Simulation summary

When Heusler Pd₂HfAl [No. 225] is calculated with r2SCAN-L, the mean atomic volume is 16.4 Å³/atom.

We ran revPBE on alpha-Li₃N and found that its ΔEf is -0.29 eV per atom. Experimentally, Li3N (P6/mmm) has a formation enthalpy of -164.6 kJ/mol (298 K).

We ran HSE06+D3 on Bi₆Cu₃S₁₀I [No. 62] and found that its cell parameter a is 17.114 Å, its b-axis length is 3.936 Å and its c is 26.843 Å. Experiment gives it a = 17.476, b = 4.008, c = 27.391 Å (296 K, diffraction, on the paper's own axes).

We ran DFT-r2SCAN on KB6 [Pm-3m] and found that its ΔEf is -0.08 eV per atom.

We ran DFT-HSE06 on antigorite m = 17 (Mg₄₈Si₃₄O₈₅(OH)₆₂) and found that its cell parameter a is 7.353 Å, its b-axis length is 9.246 Å, its c is 43.467 Å and its β is 91.29 °.

When Fe2B2O5 [P-1] is calculated with HSEsol, the theoretical bandgap is 3.29 eV. In experiments on it, the band gap is 3.6 eV (absorption edge from diffuse reflectance).

We ran vdW-DF3-opt2 on spinel MnCr₂S₄ [No. 227] and found that its cell parameter a is 9.956 Å. Experimentally, MnCr2S4 (Fd-3m) has a = 10.129 Å (spinel).

When cubic CdF₂ is calculated with rVV10, the elastic stiffness coefficient c33 is 172 GPa, the elastic stiffness coefficient c44 is 19.9 GPa and the elastic stiffness coefficient c66 is 19.9 GPa. In the lab, it shows a C44 of 22 GPa (fluorite, single crystal, 295 K).

We ran B3LYP on Bi2MnTe4 [R-3m] (remark: it relaxed far from the starting structure) and found that its cell parameter a is 4.427 Å and its c is 54.982 Å. In experiments on it, a = 4.334, c = 40.931 Å (room-temperature powder XRD).

We ran SCAN on ErCl3 [C2/m] and found that its mean atomic volume is 30.4 Å³/atom.

When perovskite KMgF3 [Pm-3m] is calculated with r2SCAN+D4 (remark: the highest polar mode's), the Γ-point TO mode frequency is 481 cm^-1.

When A15 Nb₃Au is calculated with LAK, the mean atomic volume is 18.5 Å³/atom. Experiment gives Nb3Au (Pm-3n) a volume of 17.66 Å³/atom (diffraction).

When Pb4Ga4GeS12 [P-421c] is calculated with rev-vdW-DF2, the mean atomic volume is 23.7 Å³/atom. Experiment gives it a volume of 23.43 Å³/atom (293 K, diffraction).

When ferroelectric LiNbO₃ is calculated with rev-vdW-DF2, the mean atomic volume is 10.7 Å³/atom. Experiment gives it a volume of 10.55 Å³/atom (diffraction).

When In₂BP₃O₁₂ [No. 176] is calculated with PBE0, the cell parameter a is 8.253 Å and the c is 7.816 Å. In the lab, In2BP3O12 (P63/m) shows a = 8.17, c = 7.737 Å (293 K, diffraction).

We ran B3LYP on Cs₂SnP₂Se₆ [No. 14] (remark: it relaxed far from the starting structure) and found that its ΔEf is -0.69 eV per atom.

We ran B3LYP on polydymite (Ni₃S₄) and found that its net spin moment is 0.00 μB per atom.

We ran RPBE on baghdadite (Ca₃ZrSi₂O₉) and found that its static dielectric constant ε0 is 14.1. Experiment gives Ca3ZrSi2O9 (P21/c) a static permittivity of 10.6 (cuspidine, ceramic, microwave frequency).

We ran r2SCAN+rVV10 on AgAlTe₂ [No. 122] and found that its theoretical minimum direct band gap is 1.71 eV. Measurements on it find a band gap of 2.27 eV (300 K, room-temperature measurement quoted from Tell et al.).

We ran PBE+D3 on AlB2-type LuB₂ and found that its mean atomic volume is 10.9 Å³/atom. Measurements on it find a volume of 11.26 Å³/atom (diffraction).

We ran BLYP on CaBi₂ [No. 63] and found that its ΔEf is -0.50 eV per atom.

When PtCu₃ [No. 221] is calculated with HSE06+D3, the cell parameter a is 3.640 Å. Experimentally, it has a = 3.717 Å (cubic).

We ran BLYP on D022 VAl₃ and found that its cell parameter a is 3.799 Å and its c is 8.407 Å. In the lab, it shows a = 3.78, c = 8.33 Å (D0_22).

When CsBi₄Te₆ [No. 12] is calculated with r2SCAN+D3, the mean atomic volume is 37.1 Å³/atom. Experimentally, it has a volume of 36.49 Å³/atom (293 K, diffraction).

When Ni2Si [Pnma] is calculated with HSEsol, Reuss's bound, as under hydrostatic pressure, the incompressibility is 201 GPa. Experiment gives it a bulk modulus of 147 GPa (orthorhombic Pbnm, x-ray diffraction).

We ran HSEsol on cubic Laves phase YIr₂ and found that its cell parameter a is 7.461 Å. As measured, it has a = 7.518 Å (C15).

When hexagonal close-packed Y is calculated with DFT-PBE, the rigidity modulus μ of the isotropic aggregate is 26.4 GPa, the orientation-averaged Young's modulus is 65.3 GPa, the polycrystalline Poisson's ratio ν is 0.236, the elastic stiffness coefficient c11 is 77.2 GPa, the elastic stiffness coefficient c12 is 25.0 GPa and the elastic stiffness coefficient c13 is 21.4 GPa. In experiments on it, the shear modulus is 25.8 GPa (hcp), the Young's modulus is 67.6 GPa, the Poisson's ratio is 0.258 (hcp), the C11 is 77.9 GPa (hexagonal, single crystal, 298 K, adiabatic), the C12 is 28.5 GPa (single crystal, 300 K) and the C13 is 21 GPa (hcp, single crystal, 350 K).

We ran r2SCAN+rVV10 on zircon-type TbPO₄ and found that its incompressibility is 161 GPa.

When FeB-type TiSi [No. 62] is calculated with rev-vdW-DF2, the mean atomic volume is 14.8 Å³/atom.

When Ag₇PbP₃S₁₂ [No. 14] is calculated with r2SCAN+D3, the ΔEf is -0.30 eV per atom.

When monoclinic WO₂ [No. 14] is calculated with optB88-vdW, the ΔEf is -2.18 eV per atom. Experiment gives it a formation enthalpy of -589.5 kJ/mol (298.15 K).

When Sr2YTaO6 [P21/c] is calculated with DFT-HSE06, the static dielectric constant ε0 is 26.9. As measured, Sr(Y0.5Ta0.5)O3 (alloy, perovskite) has a static permittivity of 28 (ceramic, microwave frequency).